Relaxed structures from a DFT study of interstitial W in GeSe2 (I-42d)

They can include metastable forms and reference structures, such as a clean host or a free molecule. Learned potentials proposed many of the starting structures, and made any amorphous part.

A periodic cell (Ge16Se32W, charge -4), relaxed in r2SCAN+rVV10 with forces of up to 0.25 eV/Å left:
49
Lattice="-11.5864 0 0 0 -11.5864 0 -5.7932 -5.7932 9.6418" pbc="T T T"
Ge -5.785 -5.768 0.068
Ge -11.644 -5.542 0.318
Se -10.368 -10.095 0.839
Se -1.708 -1.561 0.924
Se -4.183 -10.169 1.142
Se -6.971 -1.608 1.063
Se -7.176 -7.24 1.264
Se -4.244 -4.455 1.287
Se -1.47 -7.075 1.379
Se -10.408 -3.985 1.604
Ge -11.889 -8.993 2.381
Ge -5.653 -8.708 2.418
Ge -5.643 -2.964 2.455
Ge -12.056 -2.545 2.802
Se -9.375 -12.44 3.076
Se -7.222 -10.293 3.242
Se -12.92 -11.114 3.604
Se -10.248 -7.613 3.573
Se -13.473 -4.37 3.609
Se -4.373 -7.259 3.737
Se -7.185 -4.27 3.679
Se -4.428 -13.04 3.803
Ge -8.451 -14.011 4.577
W -11.37 -12.438 4.647
Ge -8.732 -9.082 4.638
Ge -14.227 -8.771 4.629
Ge -3.064 -14.568 5.067
Se -10.443 -14.734 5.521
Se -7.333 -7.751 5.946
Se -10.263 -10.566 6.043
Se -4.264 -10.092 6.021
Se -13.1 -7.122 6.051
Se -7.031 -12.92 6.19
Se -13.059 -13.194 6.372
Se -4.496 -4.321 6.376
Ge -8.93 -5.915 6.516
Ge -14.535 -11.469 7.348
Ge -8.626 -11.72 7.416
Ge -14.523 -5.838 7.365
Se -7.418 -16.231 8.047
Se -10.099 -7.332 8.213
Se -12.961 -10.078 8.453
Se -7.322 -10.088 8.521
Se -15.984 -7.336 8.462
Se -13.002 -16.028 8.615
Se -10.086 -13.098 8.681
Se -15.902 -12.763 8.79
Ge -11.349 -5.895 9.53
Ge -6.025 -5.885 9.465

A periodic cell (Ge16Se32W, charge -4, net moment 2 μB), relaxed in r2SCAN+rVV10 with forces of up to 0.16 eV/Å left:
49
Lattice="-11.5864 0 0 0 -11.5864 0 -5.7932 -5.7932 9.6418" pbc="T T T"
Ge -5.748 -5.782 0.05
Ge -11.633 -5.513 0.301
Se -10.42 -10.078 0.82
Se -1.686 -1.612 0.889
Se -6.955 -1.659 1.144
Se -7.182 -7.256 1.211
Se -4.196 -4.467 1.247
Se -4.239 -10.182 1.258
Se -1.472 -6.993 1.395
Se -10.354 -4.003 1.602
Ge -11.997 -9.03 2.356
Ge -5.709 -8.667 2.466
Ge -5.594 -3.04 2.485
Ge -11.998 -2.563 2.758
Se -9.451 -12.416 2.986
Se -7.292 -10.275 3.256
Se -12.959 -11.152 3.593
Se -10.369 -7.63 3.607
Se -13.413 -4.393 3.61
Se -7.078 -4.386 3.709
Se -4.366 -13.07 3.798
Se -4.462 -7.19 3.77
Ge -8.398 -14.039 4.477
W -11.3 -12.452 4.593
Ge -8.789 -9.025 4.62
Ge -14.277 -8.748 4.609
Ge -14.587 -14.581 5.042
Se -10.369 -14.663 5.566
Se -7.405 -7.734 5.948
Se -6.969 -12.938 6.127
Se -10.18 -10.54 6.056
Se -4.291 -10.052 6.056
Se -13.112 -7.109 6.051
Se -13.095 -13.206 6.403
Se -4.424 -4.252 6.418
Ge -9.019 -5.902 6.544
Ge -14.553 -11.441 7.346
Ge -8.537 -11.762 7.386
Ge -14.496 -5.833 7.395
Se -7.44 -16.224 8.016
Se -10.118 -7.329 8.282
Se -12.93 -10.086 8.437
Se -16.012 -7.316 8.432
Se -7.318 -10.075 8.487
Se -10.072 -13.11 8.633
Se -13.013 -16.034 8.702
Se -15.903 -12.759 8.777
Ge -6.049 -5.878 9.442
Ge -11.376 -5.907 9.607

A periodic cell (Ge16Se32W, charge -2), relaxed in r2SCAN+rVV10 with forces of up to 0.13 eV/Å left:
49
Lattice="-11.5864 0 0 0 -11.5864 0 -5.7932 -5.7932 9.6418" pbc="T T T"
Ge -6.12 -0.294 0.022
Se -4.498 -4.314 0.964
Se -1.394 -1.347 1.033
Se -7.331 -7.366 1.072
Se -4.592 -10.5 1.203
Se -9.977 -10.17 1.187
Se -1.163 -7.147 1.224
Se -10.039 -4.231 1.155
Se -7.536 -1.502 1.436
Ge -5.951 -8.855 2.333
Ge -11.686 -2.933 2.291
Ge -11.385 -8.677 2.36
Ge -5.858 -2.914 2.416
Se -13.051 -10.084 3.33
Se -13.288 -4.253 3.324
Se -4.449 -7.342 3.367
Se -10.05 -7.103 3.514
Se -10.319 -13.107 3.627
Se -4.511 -13.104 3.706
Se -7.303 -4.318 3.701
Se -7.352 -10.059 3.786
Ge -2.918 -8.684 4.588
Ge -8.81 -14.469 4.894
Ge -8.696 -8.42 4.945
Ge -14.299 -14.279 4.982
Se -10.342 -9.965 5.707
Se -13.091 -7.201 5.723
Se -4.33 -4.425 5.727
Se -4.231 -10.276 5.753
Se -7.609 -12.801 6.077
Se -10.166 -4.384 6.067
Se -7.254 -7.15 6.233
Se -12.243 -12.235 6.745
Ge -14.572 -5.821 6.994
Ge -14.355 -11.308 7.325
Ge -8.746 -5.717 7.566
Ge -8.961 -11.741 7.831
W -11.075 -10.087 8.07
Se -15.825 -12.983 8.21
Se -10.676 -7.578 8.227
Se -13.06 -16.109 8.304
Se -6.978 -15.729 8.29
Se -7.149 -10.251 8.443
Se -15.921 -7.217 8.351
Se -13.395 -9.561 8.629
Se -9.606 -13.647 9.142
Ge -11.459 -12.246 9.313
Ge -17.295 -17.259 9.533
Ge -17.159 -11.558 9.573

A periodic cell (Ge16Se32W, charge -2), relaxed in r2SCAN+rVV10 with forces of up to 0.20 eV/Å left:
49
Lattice="-11.5864 0 0 0 -11.5864 0 -5.7932 -5.7932 9.6418" pbc="T T T"
Ge -5.778 -5.82 0.08
Ge -11.608 -5.568 0.328
Se -10.314 -10.084 0.784
Se -1.724 -1.509 0.917
Se -7.013 -1.679 1.105
Se -4.302 -10.248 1.244
Se -7.24 -7.294 1.232
Se -4.234 -4.5 1.277
Se -1.448 -7.156 1.374
Se -10.416 -4.011 1.657
Ge -11.756 -8.982 2.312
Ge -5.759 -8.744 2.401
Ge -5.634 -3.026 2.457
Ge -12.075 -2.512 2.763
Se -9.482 -12.413 3.01
Se -7.252 -10.328 3.399
Se -12.827 -10.922 3.554
Se -10.276 -7.582 3.617
Se -13.404 -4.367 3.603
Se -4.39 -13.049 3.749
Se -4.436 -7.333 3.706
Se -7.126 -4.341 3.719
Ge -8.373 -14.021 4.53
W -11.249 -12.339 4.576
Ge -8.726 -8.983 4.69
Ge -14.276 -8.805 4.655
Ge -3.064 -2.996 4.988
Se -10.401 -14.608 5.505
Se -4.29 -10.084 6.03
Se -7.368 -7.712 6.04
Se -13.105 -7.134 6.001
Se -6.969 -12.888 6.145
Se -10.167 -10.49 6.137
Se -13.13 -13.198 6.314
Se -4.452 -4.264 6.376
Ge -9.001 -5.859 6.592
Ge -14.544 -11.446 7.347
Ge -14.529 -5.863 7.332
Ge -8.56 -11.768 7.446
Se -7.424 -16.165 8.047
Se -10.116 -7.335 8.265
Se -16.027 -7.332 8.418
Se -12.948 -10.111 8.467
Se -13.025 -16.056 8.587
Se -7.312 -10.114 8.594
Se -10.092 -13.137 8.659
Se -15.9 -12.789 8.753
Ge -6.038 -5.859 9.425
Ge -11.437 -5.942 9.554

A periodic cell (Ge16Se32W, charge -3, net moment 1 μB), relaxed in r2SCAN+rVV10 with forces of up to 0.21 eV/Å left:
49
Lattice="-11.5864 0 0 0 -11.5864 0 -5.7932 -5.7932 9.6418" pbc="T T T"
Ge -5.778 -5.771 0.077
Ge -11.633 -5.553 0.319
Se -10.352 -10.094 0.824
Se -1.711 -1.539 0.92
Se -6.98 -1.63 1.085
Se -4.232 -10.19 1.205
Se -7.191 -7.251 1.254
Se -4.24 -4.466 1.303
Se -1.471 -7.09 1.37
Se -10.4 -4.001 1.608
Ge -11.876 -9.007 2.345
Ge -5.693 -8.706 2.432
Ge -5.64 -2.977 2.467
Ge -12.044 -2.546 2.763
Se -9.414 -12.456 3.046
Se -7.261 -10.302 3.261
Se -12.901 -11.075 3.606
Se -10.3 -7.606 3.587
Se -13.432 -4.38 3.602
Se -4.372 -7.283 3.733
Se -7.183 -4.278 3.697
Se -4.397 -13.038 3.792
Ge -8.45 -14.012 4.571
W -11.352 -12.439 4.623
Ge -8.735 -9.021 4.619
Ge -14.234 -8.792 4.649
Ge -3.056 -14.584 5.018
Se -10.441 -14.711 5.539
Se -4.278 -10.092 6.026
Se -7.348 -7.757 5.965
Se -13.089 -7.122 6.033
Se -10.171 -10.499 6.061
Se -7.007 -12.927 6.167
Se -13.139 -13.223 6.399
Se -4.463 -4.277 6.384
Ge -8.95 -5.902 6.535
Ge -8.576 -11.722 7.416
Ge -14.554 -11.449 7.367
Ge -14.517 -5.847 7.352
Se -7.403 -16.219 8.028
Se -10.096 -7.324 8.238
Se -15.993 -7.335 8.437
Se -12.952 -10.083 8.452
Se -7.307 -10.082 8.545
Se -13.013 -16.047 8.622
Se -10.098 -13.084 8.641
Se -15.905 -12.779 8.783
Ge -6.02 -5.879 9.448
Ge -11.371 -5.907 9.549

A periodic cell (Ge16Se32W, charge +4), relaxed in r2SCAN+rVV10 with forces of up to 0.14 eV/Å left:
49
Lattice="-11.5864 0 0 0 -11.5864 0 -5.7932 -5.7932 9.6418" pbc="T T T"
Ge -5.997 -11.381 0.182
Ge -11.337 -5.989 0.17
Se -4.287 -4.045 0.798
Se -1.524 -1.727 0.797
Se -10.076 -4.256 1.128
Se -7.278 -1.473 1.199
Se -10.171 -10.223 1.31
Se -7.226 -7.197 1.266
Se -4.404 -10.147 1.381
Se -1.335 -7.215 1.387
Ge -11.674 -3.087 2.403
Ge -5.693 -2.711 2.426
Ge -5.847 -8.645 2.539
Ge -11.525 -8.731 2.578
Se -10.265 -13.07 3.448
Se -7.123 -4.326 3.427
Se -13.207 -4.459 3.532
Se -4.18 -12.939 3.579
Se -12.997 -10.158 3.732
Se -4.401 -7.23 3.74
Se -7.27 -10.131 3.754
Se -10.107 -7.253 3.811
Ge -8.685 -2.906 4.547
Ge -14.449 -14.48 4.826
Ge -14.505 -8.703 4.881
Ge -8.668 -8.693 4.988
Se -7.274 -13.054 5.768
Se -10.109 -4.325 5.771
Se -12.966 -13.048 5.995
Se -13.071 -7.227 6.05
Se -4.359 -4.265 6.032
Se -4.346 -10.19 6.056
Se -9.968 -9.916 6.683
Se -7.383 -7.471 6.701
Ge -8.684 -11.891 7.229
Ge -14.488 -11.69 7.194
Ge -14.47 -5.698 7.205
Ge -8.698 -5.509 7.221
Se -6.985 -10.491 8.232
Se -10.421 -6.919 8.202
Se -13.023 -15.8 8.397
Se -15.929 -13.187 8.382
Se -13.099 -10.231 8.442
Se -15.888 -7.131 8.441
Se -7.33 -15.75 8.566
Se -10.041 -13.205 8.611
W -8.693 -8.682 8.774
Ge -5.797 -17.277 9.565
Ge -11.599 -11.669 9.566

A periodic cell (Ge16Se32W, charge -2), relaxed in r2SCAN+rVV10 with forces of up to 0.15 eV/Å left:
49
Lattice="-11.5864 0 0 0 -11.5864 0 -5.7932 -5.7932 9.6418" pbc="T T T"
Ge -11.572 -5.991 0.012
Ge -5.798 -11.456 0.128
Ge -11.613 -11.33 0.575
Se -4.102 -4.353 0.874
Se -1.98 -1.808 0.966
Se -10.305 -4.325 1.089
Se -9.876 -9.578 1.246
Se -7.135 -7.3 1.216
Se -7.152 -1.508 1.187
Se -4.226 -10.128 1.295
Se -1.447 -7.221 1.35
Ge -11.926 -3.012 2.235
Ge -5.66 -2.988 2.294
Ge -5.695 -8.702 2.482
Ge -11.398 -8.46 2.586
Se -10.327 -13.093 3.269
Se -7.294 -4.471 3.282
Se -7.062 -10.153 3.636
Se -4.381 -13.118 3.687
Se -12.852 -10.039 3.687
Se -4.321 -7.197 3.699
Se -13.043 -4.468 3.766
Se -10.221 -6.941 3.912
Ge -8.755 -2.948 4.398
Ge -14.414 -8.655 4.856
Ge -8.705 -8.671 4.931
Ge -2.925 -2.979 4.854
Se -7.295 -13.061 5.47
Se -10.042 -4.225 5.89
Se -13.08 -13.036 5.971
Se -4.303 -10.134 5.98
Se -4.354 -4.356 6.136
Se -13.097 -7.226 6.17
Se -10.047 -9.904 6.769
Se -7.39 -7.548 6.81
Ge -8.734 -11.968 7.048
Ge -14.499 -11.603 7.223
Ge -8.563 -5.443 7.334
Ge -14.563 -5.792 7.444
Se -7.02 -10.51 8.055
Se -10.369 -6.941 8.148
Se -10.219 -13.33 8.364
Se -13.059 -15.845 8.516
Se -7.116 -15.67 8.546
Se -15.821 -13.143 8.452
Se -13.06 -10.231 8.503
W -8.758 -8.806 8.607
Se -15.983 -7.029 8.78
Ge -11.504 -11.725 9.545

A periodic cell (Ge16Se32W, charge -1, net moment 1 μB), relaxed in r2SCAN+rVV10 with forces of up to 0.12 eV/Å left:
49
Lattice="-11.5864 0 0 0 -11.5864 0 -5.7932 -5.7932 9.6418" pbc="T T T"
Ge -5.826 -11.449 0.106
Ge -11.544 -6.002 0.052
Ge -11.648 -11.35 0.415
Se -4.1 -4.341 0.866
Se -1.95 -1.768 0.948
Se -10.273 -4.324 1.113
Se -9.921 -9.706 1.238
Se -7.185 -7.286 1.218
Se -7.173 -1.498 1.164
Se -4.323 -10.147 1.388
Se -1.403 -7.236 1.418
Ge -11.874 -2.979 2.246
Ge -5.662 -2.968 2.265
Ge -5.772 -8.66 2.525
Ge -11.408 -8.569 2.607
Se -10.293 -13.057 3.284
Se -7.272 -4.446 3.288
Se -4.376 -13.111 3.655
Se -12.876 -10.083 3.736
Se -7.194 -10.09 3.743
Se -4.357 -7.206 3.739
Se -13.077 -4.456 3.686
Se -10.134 -7.071 3.924
Ge -8.731 -2.919 4.402
Ge -2.923 -2.971 4.831
Ge -14.438 -8.676 4.879
Ge -8.642 -8.618 5.019
Se -7.27 -13.065 5.521
Se -10.072 -4.207 5.833
Se -13.077 -13.048 5.964
Se -4.319 -10.149 6.015
Se -13.079 -7.234 6.141
Se -4.354 -4.356 6.098
Se -9.977 -9.915 6.665
Se -7.346 -7.512 6.816
Ge -8.686 -11.982 7.112
Ge -14.497 -11.629 7.229
Ge -8.602 -5.409 7.292
Ge -14.539 -5.779 7.383
Se -7.001 -10.495 8.115
Se -10.358 -6.937 8.148
Se -10.229 -13.327 8.374
Se -13.059 -15.832 8.487
Se -7.155 -15.63 8.504
Se -15.821 -13.165 8.466
Se -13.031 -10.236 8.46
W -8.719 -8.767 8.637
Se -15.977 -7.033 8.701
Ge -11.516 -11.723 9.554

A periodic cell (Ge32Se64W, charge +2, net moment 2 μB), relaxed in r2SCAN+rVV10:
97
Lattice="0 -11.5864 -9.6418 -11.5864 0 -9.6418 11.5864 0 -9.6418" pbc="T T T"
Se -1.451 -10.223 -25.487
Ge -2.895 -8.839 -24.216
Se -1.416 -7.375 -23.077
Se 1.4 -10.096 -22.985
Se -4.325 -10.202 -22.93
Ge 2.797 -11.545 -21.742
Ge -2.82 -6.082 -21.721
Se -1.107 -4.658 -20.764
Se -7.237 -10.185 -20.525
Se -1.446 -10.189 -20.502
Se 4.209 -10.048 -20.526
Se -4.332 -7.368 -20.483
Se 1.563 -7.337 -20.534
Ge 5.578 -11.408 -19.185
Ge 0.198 -5.98 -19.185
Se -4.161 -4.194 -18.423
Se -1.643 -1.614 -18.421
Se -10.177 -10.197 -18.169
Se -7.218 -7.193 -18.171
Se -4.352 -10.169 -18.104
Se 1.448 -10.185 -18.072
Se 7.169 -10.094 -18.067
Se -1.396 -7.291 -18.067
Se 4.328 -7.195 -18.067
Se 1.465 -4.323 -18.103
Ge -5.804 -8.683 -16.97
Ge -0.137 -2.994 -16.981
Ge 0.018 -8.771 -16.843
Ge 5.753 -8.615 -16.843
Se -7.248 -10.122 -15.764
Se -10.149 -7.268 -15.766
Se -4.365 -7.172 -15.837
Se -7.109 -4.327 -15.842
Se 1.298 -1.478 -15.837
Se -1.534 -10.128 -15.671
Se 4.352 -10.105 -15.663
Se 1.413 -7.282 -15.654
Se 7.302 -7.266 -15.669
Se -1.559 -4.402 -15.737
Se -4.256 -1.398 -15.743
Se 4.356 -4.298 -15.628
Ge -2.913 -8.552 -14.571
Ge -8.587 -2.93 -14.566
Ge 2.781 -2.872 -14.562
Ge -8.697 -8.694 -14.546
Ge 2.885 -8.695 -14.456
Ge -2.907 -2.897 -14.485
Ge 8.683 -2.9 -14.407
Se -4.397 -10.006 -13.426
Se -10.004 -4.425 -13.389
Se 4.197 -1.374 -13.388
Se 1.464 -10.172 -13.276
Se -7.208 -7.291 -13.345
Se -1.485 -7.186 -13.288
Se 4.31 -7.218 -13.28
Se -4.369 -4.322 -13.287
Se 1.386 -4.33 -13.327
Se -7.195 -1.468 -13.332
Se -1.442 -1.472 -13.292
Se 7.44 -4.139 -12.667
Ge -2.993 -11.304 -12.076
Ge -8.605 -5.842 -12.101
Ge 2.843 -5.767 -12.123
Ge -2.925 -5.748 -12.061
Ge -2.887 -0.053 -12.059
Se 6.883 -1.143 -11.12
Se -4.367 -7.196 -10.86
Se 1.423 -7.203 -10.885
Se -7.248 -4.358 -10.856
Se 4.315 -4.346 -10.921
Se -10.125 -1.461 -10.924
Se 1.432 -1.437 -10.861
Se -1.48 -10.026 -10.832
Se -1.481 -4.319 -10.844
Se -4.332 -1.483 -10.845
W 8.682 -2.9 -10.642
Ge 5.811 -5.789 -9.773
Ge -0.019 -5.767 -9.671
Ge -5.789 -0.031 -9.671
Ge -5.791 -5.764 -9.619
Ge -0.022 -0.034 -9.618
Se -1.455 -7.215 -8.461
Se 4.314 -1.48 -8.459
Se -4.331 -4.346 -8.401
Se 1.416 -4.334 -8.44
Se -7.221 -1.464 -8.437
Se -1.477 -1.451 -8.392
Ge -0.008 -8.71 -7.329
Ge 5.916 -2.815 -7.344
Ge -5.778 -2.889 -7.217
Ge -0.028 -2.912 -7.216
Se -1.461 -4.359 -5.961
Se 1.422 -1.501 -5.984
Se -4.347 -1.442 -5.958
Se -1.666 -1.659 -3.024
Ge 2.934 -0.038 -2.48
Ge -0.03 -0.018 -0.129

A periodic cell (Ge32Se64W), relaxed in r2SCAN+rVV10:
97
Lattice="0 -11.5864 -9.6418 -11.5864 0 -9.6418 11.5864 0 -9.6418" pbc="T T T"
Se -1.435 -10.249 -25.553
Ge -2.865 -8.89 -24.233
Se -1.366 -7.502 -23.086
Se -4.325 -10.244 -22.959
Se 1.403 -10.097 -22.988
Ge -2.777 -6.124 -21.756
Ge 2.804 -11.52 -21.713
Se -1.114 -4.58 -20.814
Se -4.374 -7.428 -20.584
Se -7.213 -10.174 -20.527
Se -1.466 -10.192 -20.469
Se 4.187 -10.03 -20.474
Se 1.596 -7.335 -20.474
Ge 5.658 -11.432 -19.248
Ge 0.129 -5.937 -19.24
Se -4.021 -4.22 -18.488
Se -1.788 -1.554 -18.485
Se -10.166 -10.166 -18.202
Se -7.208 -7.191 -18.189
Se -4.355 -10.165 -18.051
Se 7.185 -10.047 -18.098
Se -1.408 -7.304 -18.082
Se 1.418 -4.329 -18.093
Se 1.422 -10.192 -18.037
Se 4.358 -7.149 -18.037
Ge -5.812 -8.651 -16.957
Ge -0.168 -2.894 -17.037
Ge -0.011 -8.755 -16.831
Ge 5.783 -8.603 -16.846
Se -4.366 -7.098 -15.888
Se -10.13 -7.258 -15.761
Se -7.135 -4.329 -15.814
Se 1.334 -1.449 -15.809
Se -7.251 -10.096 -15.749
Se 4.352 -10.088 -15.686
Se 1.415 -7.264 -15.672
Se -1.515 -4.355 -15.719
Se -4.286 -1.416 -15.734
Se -1.551 -10.076 -15.606
Se 7.322 -7.276 -15.627
Se 4.377 -4.268 -15.595
Ge -2.94 -8.458 -14.562
Ge -8.693 -8.674 -14.523
Ge 2.89 -8.675 -14.471
Ge -8.576 -2.924 -14.543
Ge -2.901 -2.881 -14.5
Ge 2.785 -2.841 -14.539
Ge 8.696 -2.887 -14.326
Se -4.436 -9.84 -13.404
Se 1.476 -10.145 -13.277
Se -7.205 -7.254 -13.338
Se 4.318 -7.211 -13.286
Se -1.477 -7.101 -13.297
Se -10.008 -4.385 -13.33
Se -4.368 -4.277 -13.262
Se 1.4 -4.337 -13.327
Se -1.432 -1.482 -13.266
Se -7.188 -1.425 -13.338
Se 4.209 -1.377 -13.32
Se 7.437 -4.136 -12.643
Ge -3.016 -11.24 -12.104
Ge -8.617 -5.834 -12.07
Ge 2.868 -5.748 -12.106
Ge -2.883 -0.059 -12.057
Ge -2.923 -5.698 -12.043
Se 6.908 -1.204 -11.175
Se -1.416 -9.935 -10.934
Se 1.418 -7.184 -10.89
Se 4.337 -4.351 -10.897
Se -7.237 -4.335 -10.856
Se -10.123 -1.424 -10.892
Se 1.419 -1.431 -10.858
Se -4.342 -7.153 -10.822
Se -1.464 -4.289 -10.818
Se -4.333 -1.475 -10.825
W 8.692 -2.887 -10.664
Ge -0.091 -11.556 -9.78
Ge 5.883 -5.815 -9.783
Ge -0.008 -5.751 -9.652
Ge -5.776 -5.716 -9.602
Ge -5.777 -0.009 -9.647
Ge -0.031 -0.04 -9.601
Se 4.368 -1.453 -8.456
Se -1.436 -7.186 -8.427
Se -4.33 -4.308 -8.356
Se 1.419 -4.313 -8.419
Se -1.473 -1.45 -8.354
Se -7.214 -1.439 -8.413
Ge 5.95 -2.884 -7.396
Ge 0.023 -8.706 -7.334
Ge -0.033 -2.919 -7.17
Ge -5.764 -2.84 -7.165
Se 1.416 -1.499 -5.954
Se -1.479 -4.356 -5.933
Se -4.315 -1.414 -5.918
Se -1.642 -1.644 -2.992
Ge 2.927 -0.025 -2.464

A periodic cell (Ge32Se64W, charge -2), relaxed in r2SCAN+rVV10:
97
Lattice="0 -11.5864 -9.6418 -11.5864 0 -9.6418 11.5864 0 -9.6418" pbc="T T T"
Se -1.371 -10.013 -25.295
Se 1.515 -10.141 -22.935
Se -1.415 -7.136 -22.926
Se -4.292 -9.99 -22.846
Ge 2.958 -11.558 -21.698
Ge -2.781 -11.461 -21.745
Ge 2.541 -5.482 -21.709
Se 1.249 -7.137 -20.585
Se -7.241 -10.204 -20.505
Se -4.31 -7.175 -20.503
Se 4.421 -10.187 -20.421
Se -1.432 -10.02 -20.431
Se -1.501 -4.294 -20.378
Ge 0.043 -11.516 -19.356
Ge -5.724 -5.752 -19.238
Ge -0.081 -5.786 -19.192
Ge -0.043 -0.06 -19.149
Se -4.28 -10.114 -18.172
Se 1.483 -10.066 -18.155
Se -10.159 -10.128 -18.064
Se -7.141 -7.252 -18.075
Se 7.263 -10.159 -18.029
Se 4.483 -7.157 -18.027
Se -1.486 -7.227 -17.944
Se -4.331 -4.364 -17.933
Se 1.308 -4.349 -17.912
Se -1.503 -1.427 -17.878
Ge -5.717 -8.733 -16.877
Ge 0.017 -8.717 -16.875
Ge 5.799 -8.722 -16.842
Ge -5.777 -2.88 -16.751
Ge -0.149 -2.965 -16.654
Se -7.281 -10.184 -15.859
Se -7.48 -4.306 -15.852
Se -1.398 -10.265 -15.786
Se -4.2 -7.357 -15.657
Se 1.512 -7.313 -15.675
Se -10.044 -7.2 -15.663
Se 7.253 -7.236 -15.698
Se 4.389 -4.31 -15.686
Se 1.457 -1.486 -15.664
Se 4.396 -10.188 -15.603
Se -4.387 -1.492 -15.528
Se -1.559 -4.28 -15.358
Ge -2.752 -8.844 -14.453
Ge -8.597 -8.711 -14.498
Ge 8.727 -8.6 -14.46
Ge 2.946 -2.869 -14.46
Ge 2.918 -8.754 -14.432
Ge -2.988 -2.855 -13.896
Se -10.438 -4.214 -13.489
Se -1.344 -1.065 -13.476
Se -4.264 -10.289 -13.307
Se 4.37 -7.282 -13.257
Se 1.533 -4.344 -13.256
Se 7.297 -4.308 -13.298
Se -7.354 -1.513 -13.259
Se 4.395 -1.424 -13.263
Se 1.445 -10.155 -13.191
Se -6.809 -7.902 -13.2
Se -1.265 -7.61 -13.157
Se -5.477 -4.497 -13.185
Ge -2.885 -5.845 -12.556
Ge 2.968 -5.796 -12.053
Ge 8.728 -5.724 -12.042
Ge -8.743 -0.066 -11.995
Ge 8.733 -0.077 -12.012
W -6.565 -5.876 -11.81
Se -4.414 -7.342 -11.056
Se -1.512 -4.438 -11.04
Se -4.269 -1.407 -10.997
Se 1.479 -1.4 -10.886
Se -1.437 -10.22 -10.782
Se 1.501 -7.197 -10.837
Se 4.406 -4.346 -10.842
Se 7.282 -1.495 -10.793
Se -10.156 -1.484 -10.711
Se -7.922 -4.197 -10.467
Ge -0.028 -5.711 -9.773
Ge -5.699 -0.011 -9.714
Ge -5.511 -5.802 -9.565
Ge 5.841 -0.055 -9.574
Se -1.422 -1.426 -8.599
Se -1.402 -7.184 -8.505
Se 1.436 -4.327 -8.508
Se -7.116 -1.44 -8.461
Se -4.155 -4.3 -8.371
Se 4.391 -1.519 -8.446
Ge 0.01 -2.831 -7.357
Ge 0.045 -8.586 -7.254
Ge -5.706 -2.904 -7.242
Se -1.451 -4.263 -6.15
Se 1.406 -1.347 -6.154
Se -4.32 -1.419 -6.023
Ge 2.75 -2.851 -4.911
Ge -2.843 -2.857 -4.849
Se -1.388 -1.502 -3.571

A periodic cell (Ge32Se64W, charge -4), relaxed in r2SCAN+rVV10:
97
Lattice="0 -11.5864 -9.6418 -11.5864 0 -9.6418 11.5864 0 -9.6418" pbc="T T T"
Ge -0.156 -8.951 -26.588
Se -1.211 -11.015 -25.394
Ge -2.592 -8.714 -24.352
Ge 2.804 -8.918 -24.118
Se -4.166 -9.998 -22.894
Se -1.372 -7.136 -22.893
Se 1.197 -10.61 -22.84
Ge -2.824 -11.469 -21.712
Ge -2.792 -5.771 -21.664
Ge 2.915 -5.849 -21.685
Se -7.156 -10.186 -20.565
Se -4.314 -7.14 -20.469
Se -1.323 -10.13 -20.424
Se 4.254 -10.099 -20.391
Se -1.473 -4.243 -20.392
Se 1.435 -7.066 -20.291
Ge -5.666 -11.571 -19.355
Ge 5.808 -11.49 -19.235
Ge 0.043 -5.521 -19.091
Se -10.161 -10.062 -18.426
Se -1.578 -1.496 -18.44
Se -4.256 -10.08 -18.185
Se -7.202 -7.208 -18.168
Se 4.395 -7.245 -18.055
Se -4.371 -4.319 -18.116
Se 7.294 -10.076 -18.042
Se -1.357 -7.149 -18.032
Se 1.474 -10.107 -17.947
Se 1.277 -4.015 -17.76
Ge -5.713 -8.601 -16.961
Ge -5.74 -2.867 -16.859
Ge 0.07 -8.571 -16.795
Ge 5.88 -8.61 -16.789
Ge -0.363 -2.555 -16.571
Se 2.266 -0.777 -16.276
Se -7.147 -10.087 -15.847
Se -4.254 -7.144 -15.76
Se -1.822 -4.361 -15.801
Se 4.377 -10.109 -15.724
Se -1.41 -10.041 -15.665
Se -10.211 -7.496 -15.741
Se -7.207 -4.349 -15.713
Se 4.481 -4.237 -15.657
Se 1.54 -7.182 -15.557
Se 7.193 -7.188 -15.51
Se -4.411 -1.422 -15.539
Ge 3.187 -2.378 -14.805
W 0.311 -0.824 -14.703
Ge -2.915 -8.626 -14.501
Ge -8.656 -2.96 -14.456
Ge 3.024 -8.68 -14.405
Ge -3.036 -2.983 -14.368
Se 1.206 -3.134 -13.87
Se -4.379 -10.138 -13.399
Se 1.53 -10.204 -13.341
Se -7.324 -7.314 -13.296
Se -1.473 -7.233 -13.252
Se -10.106 -4.417 -13.286
Se -7.209 -1.499 -13.28
Se 7.308 -4.299 -13.202
Se 4.375 -7.367 -13.068
Se -4.477 -4.418 -13.142
Se 4.548 -1.31 -13.139
Se -1.417 -1.619 -13.031
Ge 2.688 -5.639 -12.434
Ge -2.93 -11.521 -12.121
Ge -8.651 -0.043 -12.083
Ge -2.906 -5.794 -12.037
Ge 2.926 -0.134 -11.921
Se -1.392 -10.127 -11.024
Se -1.335 -4.399 -10.953
Se 4.314 -4.34 -11.03
Se -10.124 -1.491 -10.951
Se -4.345 -7.274 -10.868
Se -4.184 -1.399 -10.866
Se 7.181 -1.337 -10.893
Se 1.58 -7.221 -10.835
Se -7.272 -4.38 -10.806
Se 1.578 -1.53 -10.533
Ge 5.718 -5.676 -9.758
Ge 0.024 -5.933 -9.689
Ge -5.776 -5.827 -9.659
Ge 0.067 0 -9.533
Se -7.015 -1.623 -8.687
Se -4.214 -4.46 -8.519
Se 1.433 -4.426 -8.45
Se -1.474 -7.2 -8.426
Se -1.399 -1.442 -8.358
Se 4.406 -1.401 -8.4
Ge -5.624 -2.985 -7.331
Ge 0.036 -2.973 -7.239
Se -4.285 -1.473 -6.099
Se -1.444 -4.371 -6.028
Se 1.462 -1.529 -6.004
Ge -2.87 -2.904 -4.834
Se -1.476 -1.393 -3.666
Ge -0.018 -0.043 -0.121
